GdFe3(BO3)4 (space group R32) by B3LYP => spin moment of Gd 6.90 μB, spin moment of Fe 4.03 μB
GdB6 (space group Pm-3m) by PBE0 => spin moment of Gd 7.07 μB [lab value: ordered moment = 6.9 μB (for Gd, neutron diffraction)]
GdPt (space group Pnma) by B3LYP => spin moment of Gd 7.04 μB
GdAs (space group Fm-3m) by optB86b-vdW => spin moment of Gd 6.94 μB
GdRh2Si2 (space group I4/mmm) by LDA => spin moment of Gd 6.98 μB
GdSi (space group Pnma) by HSE06 => spin moment of Gd 7.19 μB
cubic Laves phase GdPt2 by rVV10 => spin moment of Gd 6.94 μB
CsGdCdSe3 (space group Cmcm) by PBE => spin moment of Gd 6.88 μB
GdNi (space group Cmcm) by BEEF-vdW => spin moment of Gd 6.98 μB, spin moment of Ni 0.04 μB [lab value: ordered moment = 0.12 μB (for Ni, roughly, spin and orbital parts together, opposite to the Gd moments, at 25 K, by x-ray magnetic circular dichroism, on a polycrystal)]
C15 GdFe2 (space group Fd-3m) by PBE => spin moment of Gd 7.31 μB, spin moment of Fe 2.12 μB
GdPdBi (space group F-43m) by rVV10 => spin moment of Gd 6.95 μB
Gd4GaSbS9 (space group Aea2) by B3LYP => spin moment of Gd 6.98 μB
CsGdHgSe3 (space group Cmcm) by PBE0 => spin moment of Gd 7.01 μB
GdAg2 (space group I4/mmm) by PBE+D3 => spin moment of Gd 7.00 μB
GdAlO3 perovskite (space group Pnma) by PBE0 => spin moment of Gd 6.88 μB [lab value: ordered moment = 6.1 μB (for Gd, below 0.83 of the Néel temperature, neutron diffraction)]
hexagonal Laves phase GdRu2 by HSEsol => spin moment of Gd 7.18 μB, spin moment of Ru 0.73 μB